Q: What does PBE0 give for KNbO3 [Amm2] (+2.25% shear strain between [100] and [010])?
A: The calculated lowest direct bandgap is 4.956 eV.

Q: What does optB86b-vdW give for ordered AlP0.5As0.5 [P-4m2, No. 115] (-2.4% (001) biaxial strain)?
A: The calculated lowest direct bandgap is 1.516 eV.

Experimentally, unstrained CdS (sphalerite, F-43m) has a band gap of 2.42 eV (298 K).
Q: What does DFT (PBE) give for cubic CdS [F-43m, No. 216] (-0.75% uniaxial strain parallel to [111])?
A: The calculated lowest direct bandgap is 1.020 eV.

Task: estimate the MS2 result for K2As4S7 [C2/c, No. 15] (constrained to the K2Sb4S7 lattice).
Answer: calculated lowest direct bandgap 2.067 eV

Q: What does HSE06@PBE give for γ-P3N5?
A: The calculated lowest direct bandgap is 4.791 eV.

Measurements on Mg0.5Zn0.5O (alloy, P63mc) find a band gap of 4.5 eV (film).
Task: estimate the PBE+D3 result for ordered Mg0.5Zn0.5O [P3m1, No. 156] (under 7.5 GPa pressure).
Answer: calculated lowest direct bandgap 1.805 eV

Experimentally, unstrained Si3N4 (c (cubic), Fd-3m) has a band gap of 4.8 eV.
Q: What does HSE06@PBE give for Si3N4 [Fd-3m, No. 227] (constrained to the Ge3N4 lattice)?
A: The calculated lowest direct bandgap is 3.875 eV.

Task: estimate the DFT (PBE) result for TiSiC2 [P3m1].
Answer: calculated lowest direct bandgap 1.364 eV

Task: estimate the DFT-LDA result for InAlPAs [R3m] (-0.5% biaxial strain in the (0001) plane).
Answer: calculated lowest direct bandgap 0.759 eV

In the lab, unstrained Tl3AsSe3 (R3m) shows a band gap of 1.3 eV.
Q: What does r2SCAN meta-GGA give for Tl3AsSe3 [R3m] (on the lattice of Tl3AsS3)?
A: The calculated lowest direct bandgap is 0.617 eV.

In experiments on LiInSe2 (Pna21), the band gap is 2.83 eV (300 K, UV-vis-NIR transmission).
Q: What does PBE0+D3(BJ) give for chalcopyrite LiInSe2 [I-42d]?
A: The calculated lowest direct bandgap is 3.101 eV.

Task: estimate the r²SCAN+D3(BJ) result for CdZnGe2O6 [R3].
Answer: calculated lowest direct bandgap 2.708 eV